First-principles data

crystal & symmetry & case & method & remark & result & experimental value \\
\hline
tetragonal Ir2CdGa & P4/mmm, #123 & - & mBEEF & - & volume 14.9 Å³ per atom & - \\
rhombohedral LiSiNO & R3m, #160 & - & r2SCAN meta-GGA & - & mean lattice thermal conductivity at 300 K 121.6 W/(m K); lattice thermal conductivity across the c axis at 300 K 166.9 W/(m K); lattice thermal conductivity along the c axis at 300 K 31.20 W/(m K); mean lattice thermal conductivity at 300 K with a single isotope of each element 129.2 W/(m K) & - \\
orthorhombic ordered GaP0.2As0.8 & Imm2, #44 & - & r2SCAN meta-GGA & without LO-TO splitting & highest zone-center phonon 359 cm⁻¹ & - \\
trigonal CoPd2In2 & P3m1, #156 & - & r2SCAN meta-GGA & doubtful & formation energy -0.19 eV per atom & - \\
monoclinic CuAg3In & Cm, #8 & - & r2SCAN meta-GGA & - & density of states within about 0.4 eV of the Fermi level 0.276 states/eV per atom; highest zone-centre vibration of the computed cell 160.3 cm⁻¹; energy of mixing from Ag4In and Cu4In in the I4/m structure 51.38 meV/atom & - \\
Fe2Ni & Cmmm & - & MACE-MPA-0 (machine-learned potential) & - & formation energy 0.01 eV per atom & - \\
cubic ordered Mg0.25Zn1.75Ge & P-43m, #215 & - & N12-SX & - & calculated band gap 0.00 eV & - \\
tetragonal CaY2Ag2Au & I4mm, #107 & - & optB88-vdW & - & volume 23.5 Å³ per atom & - \\
Cs2HgTe & Fm-3m & - & DFT (PBEsol) & without LO-TO splitting & highest zone-center phonon 74 cm⁻¹ & - \\
hexagonal TiTaInC & P63mc, #186 & - & HSE06 hybrid DFT & - & calculated band gap 0.00 eV & - \\
SnPbBe2SeTe3 & Pm & - & r2SCAN+rVV10 & - & volume 27.6 Å³ per atom & - \\
trigonal Cd2SnS3 & P-3m1, #164 & - & DFT-LDA & - & bulk modulus 84 GPa & - \\
rhombohedral GdScO2 & R-3m, #166 & at 12 gigapascals & HISS & - & largest spin moment on one atom 6.923 μB & - \\
alpha-cristobalite SiO2 & P41212 & - & DFT (PBEsol) & - & volume 14.9 Å³ per atom & volume 14.36 Å³/atom (301 K, diffraction) \\
cubic VSn & P213, #198 & - & DFT-LDA & - & volume 16.9 Å³ per atom & - \\
cubic Dy2CuAu & Fm-3m, #225 & sheared by +3% between the [110] and [001] axes & HSE06 hybrid DFT & - & calculated band gap 0.00 eV & - \\
orthorhombic GaAl2PAs2 & Immm, #71 & - & DFT (PBEsol) & - & lowest optical phonon at the zone centre (negative if imaginary) 81.30 cm⁻¹ & - \\
TiCoAg & I4mm & - & r2SCAN+SOC & - & density of states within about 0.2 eV of the Fermi level 0.535 states/eV per atom & - \\
orthorhombic Cd5SSe3Te & Imm2, #44 & - & r2SCAN meta-GGA & - & formation energy -0.72 eV per atom & - \\
trigonal CaInP & P3m1, #156 & - & r2SCAN meta-GGA & - & density 3.952 g/cm³; mean distance to the nearest neighbour 2.744 Å; lattice constant a 4.055 Å; lattice constant c 5.485 Å; mean distance from the Ca site to its 3 nearest neighbours 2.845 Å & - \\
RuAl5 & P4/mmm & - & DFT (PBEsol) & - & volume 15.4 Å³ per atom & - \\
orthorhombic NbNi2 & Cmcm, #63 & - & HSE06 hybrid DFT & doubtful; without LO-TO splitting & highest zone-center phonon 255 cm⁻¹ & - \\
orthorhombic GaAlAsSb & Pmm2, #25 & at 3 gigapascals & HSE06 hybrid DFT & - & calculated band gap 0.92 eV & - \\
AlB3N4 & P-43m & -3% uniaxial strain along [111] & PET-OMAD-S (machine-learned potential) & - & energy relative to the unstrained cell 13.47 meV/atom; uniaxial stress, positive in tension -20.54 GPa & - \\